DFT results

SCAN predicts that C15 NbCr2 (space group Fd-3m) (remark: doubtful) has a density of states within about 0.4 eV of the Fermi level of 0.934 states/eV per atom.

PBEsol gives Ti₂ZrHfO₈ (space group Cm) a lattice constant a of 10.82 Å, a lattice constant b of 3.881 Å and a lattice constant c of 7.756 Å.

LDA gives a sheet of VS2 (space group P-3m1) (3 layers) a work function of 5.76 eV.

PET-OMat-S+D3(BJ) (machine-learned potential) gives TiSiC₂ (space group P6₃mc) an energy of formation of -0.10 eV per atom.

PBE gives the (100) surface of MgSiO3 (space group C2/m) (18.8 Å film) a computed band gap of 4.37 eV. Experimentally, bulk MgSiO3 (enstatite, Pbca) has a band gap of 8.8 eV (300 K, normal-incidence specular reflectance).

PBEsol predicts that the (11-20) surface of AgAl (space group R-3m) (5.8 Å film) has a surface energy of 1.02 J/m².

LDA predicts that a sheet of GaIn₂S₄ (space group P3m1) (2-layer-thick film) has a density of states within about 0.2 eV of the Fermi level of 0.430 states/eV per atom.

SevenNet-l3i5 (machine-learned potential) gives CuPt-ordered GaInP₂ a volume of 23.6 Å³ per atom.

r²SCAN predicts that a (100) film of CoReB (≈8-Å-thick layer) has a work function of 5.34 eV.

PBEsol gives a (110) film of CuSn4 (about 8 Å thick, with Au for the outermost Sn) a mean distance to the nearest neighbour of 2.567 Å, a height between the outermost atoms of 5.548 Å and a distance from a replaced site to the nearest atom of the rest of the film of 2.587 Å.

PBEsol gives the (10-10) surface of MnNbC2 (space group P63/mmc) (7.3 Å film) (remark: doubtful) a mean distance to the nearest neighbour of 2.010 Å, a distance between the film's outermost nuclei of 6.022 Å and a shortest distance between two atoms of 1.950 Å.

PBEsol gives the (110) face of MnCo (space group Pm3̄m) (7.9 Å thick) a work function of 4.80 eV.

PBEsol gives BiSc₂O₄Br (space group P4/mmm) an energy of formation of -2.47 eV per atom.

PBEsol gives the (010) face of AlGaAs₂ (space group Cm) (4.0 Å thick) an ionization potential of 5.46 eV.

HSE06@PBE gives a sheet of Sn₂S₃Se (space group Cm) (3-layer-thick film) (remark: doubtful) an ionization potential of 6.50 eV.

SevenNet-l3i5 (machine-learned potential) gives face-centered cubic palladium a shear modulus (Hill average) of 53.12 GPa, a Young's modulus (Hill average) of 144.0 GPa, an elastic constant C11 of 204.0 GPa, an elastic constant C12 of 147.3 GPa, an elastic constant C44 of 80.80 GPa and a Poisson's ratio (Hill average) of 0.355. Experimentally, it has a shear modulus of 43 GPa (polycrystal), a Young's modulus of 117 GPa (fcc), a C11 of 222.13 GPa (single crystal, 293 K, ultrasonic), a C12 of 176.1 GPa (fcc), a C44 of 72 GPa (single crystal) and a Poisson's ratio of 0.39 (polycrystal, 295 K).